Simulation summary

F6NiV (R-3)
functional: DFT-r2SCAN
remark: not the ground state
cell volume per atom: 11.9 Å3/atom

AuInNi (Imma), +1% [010] uniaxial strain
functional: DFT-r2SCAN
cell volume per atom: 18.4 Å3/atom

Co2NbSi2 (Fmmm)
functional: HISS
cell volume per atom: 12.2 Å3/atom

AsBaF (Cmcm), (001) biaxial strain, ε = -1%
functional: HSEsol+SOC
cell volume per atom: 23.0 Å3/atom

Sc3PtO (Pm-3m)
functional: vdW-DF3-opt2
cell volume per atom: 15.8 Å3/atom

MgGa (Cmmm)
functional: DFT-r2SCAN
cell volume per atom: 18.5 Å3/atom
experiment: MgGa (I41/a): volume 19.16 Å³/atom (diffraction)

Na4Br3Cl (Pm-3m)
functional: DFT (LDA)
cell volume per atom: 23.4 Å3/atom

CdF6ScTl (P312)
functional: r²SCAN+SOC
cell volume per atom: 18.3 Å3/atom